Simulation summary

Calculations on Pb$_2$GeS$_2$Se [I4/mmm] (on the lattice of Pb2SnS2Se) with HSE06 yield a calculated E$_g$ of 1.05 eV.
Calculations on Sc$_2$InAl$_2$GaN$_6$ [Pm] with r2SCAN yield a formation energy per atom of -1.11 eV atom⁻¹.
Calculations on In$_4$GaPAs$_4$ [R3m] (+3% biaxial strain in the (0001) plane) with r2SCAN yield an average volume per atom of 28.0 Å3/atom.
Calculations on BaPt$_2$Ni [R$\bar{3}$m] (on the lattice of BaIr2Ni) with LDA yield a DOS within ~0.2 eV of E$_F$ of 0.766 states/eV per atom and a ⟨v$_F$⟩ of 4.484 10⁵ m/s.
With PBEsol, we obtain for V$_6$CN$_2$ [P$\bar{3}$1m] a lowest optical phonon frequency at Γ (imaginary shown as negative) of 200.8 1/cm, a phonon-limited basal-plane resistivity at room temperature of 33.51 micro-ohm cm, a phonon-limited resistivity along the c axis at room temperature of 25.87 micro-ohm cm, an electron-phonon interaction constant lambda of 0.392 and an electron mean free path (EMFP) at room temperature of 4.481 nm.
Calculations on RbMgSb [P4/nmm] with PBEsol (remark: doubtful) yield a total (electronic + ionic) dielectric constant of 12.5.
Calculations on KAu$_3$S$_2$ [P$\bar{3}$m1] with HSE06 yield a calculated E$_g$ of 2.70 eV.
Calculations on Ga$_5$As$_4$Sb [I$\bar{4}$] with PET-OMat-S (machine-learned potential) yield a formation energy per atom of -0.28 eV atom⁻¹.
With HSE06, we obtain for Au$_3$Al [P6$_3$/mmc] an average volume per atom of 16.8 Å3/atom.
When AgSbTe2 (P4/mmm) is measured, the volume is 27.91 Å³/atom (293 K, diffraction). With PET-OMAD-S (machine-learned potential), we obtain for rhombohedral AgSbTe$_2$ an average volume per atom of 27.0 Å3/atom.
With MACE-MPA-0 (machine-learned potential), we obtain for Ru$_3$Pt$_2$Ni [P4/mmm] (-0.75% biaxial strain in the (100) plane) an average volume per atom of 13.9 Å3/atom.
With r2SCAN, we obtain for La3FeBi [R3m] (+2% biaxial strain in the (0001) plane, other dimensions held) a lowest optical phonon frequency at Γ (imaginary shown as negative) of -73.17 1/cm.
With r2SCAN, we obtain for Mg$_2$SeTe [P3m1] (at 4.5 GPa) a lowest optical phonon frequency at Γ (imaginary shown as negative) of 42.53 1/cm, an orientation-averaged phonon thermal conductivity at room temperature of 6.966 W/(m·K), a κ$_L$ (⊥ c, 300 K) of 7.256 W/(m·K), a κ$_L$ along the c axis at room temperature of 6.387 W/(m·K) and an isotopically pure lattice thermal conductivity κ$_{pure}$ at room temperature, averaged over x, y and z of 7.215 W/(m·K).
With r2SCAN, we obtain for Ba$_2$SrRuO$_6$ [I4/m] (-1% biaxial strain in the (001) plane) (remark: not the ground state) an average volume per atom of 15.3 Å3/atom.
With r2SCAN, we obtain for Na$_2$YScSe$_3$S [Pm] a directionally averaged hole effective mass (harmonic mean) of 0.474 m0, a highest zone-center phonon frequency of the computed cell of 275.4 1/cm and a Na$_2$YScSe$_4$–Na$_2$YScS$_4$ mixing energy (P2/m endmembers as reference) of 2.123 meV per atom.
Calculations on K$_2$Na$_2$SSe [P4mm] with HSE06 yield an a-axis lattice constant of 4.661 Å, a c-axis length of 7.585 Å, a mass per unit volume of 2.370 g cm⁻³ and a mean nearest-neighbour distance of 2.975 Å.
Calculations on V2SSeTe2 [P3m1, no. 156] with PBEsol+DMFT yield a largest paramagnetic-state d-shell local moment at long times of 1.167 Bohr magnetons, a maximum instantaneous local moment of a d shell of 2.128 Bohr magnetons and a mass enhancement factor of 2.109.
Calculations on KHI$_2$ [I4/mcm] with DD-r2SCANH yield a calculated E$_g$ of 5.96 eV.
With DD-RSH-CAM+SOC, we obtain for KTlCu4Nb2S8 [Pm] (+1% biaxial strain in the (100) plane) a calculated lowest direct bandgap of 3.086 eV.
Calculations on Cd2ZnSeTe2 [I-4m2] with HSE06 yield an a-axis lattice constant of 4.442 Å, a c-axis length of 18.88 Å, a mass per unit volume of 5.566 g cm⁻³, a mean nearest-neighbour distance of 2.677 Å, a shortest center-to-vertex distance in the Te coordination polyhedron of 2.674 Å and a longest center-to-vertex distance in the Te coordination polyhedron of 2.816 Å.
With r2SCAN, we obtain for CuCNSe [R3m] a mass per unit volume of 3.579 g cm⁻³, a mean nearest-neighbour distance of 1.511 Å, an a-axis lattice constant of 4.014 Å, a c-axis length of 16.81 Å and a mean distance between the Se site and its first-shell neighbors of 1.823 Å.
Calculations on W3VSi2C6 [P3m1] (at 10 GPa) with r2SCAN (remark: without LO-TO splitting) yield a maximum zone-center phonon frequency (no LO-TO splitting) of 820 1/cm.
Calculations on NbFeNiGa [I$\bar{4}$m2] with r2SCAN+rVV10 yield a net magnetic moment μ of 0.50 μB per atom.
Experiment gives VP (P63/mmc) a formation enthalpy of -255.2 kJ/mol, or -1.322 eV/atom (298 K). With RPA@r2SCAN, we obtain for VP [Cmcm] a formation energy per atom of -0.62 eV atom⁻¹.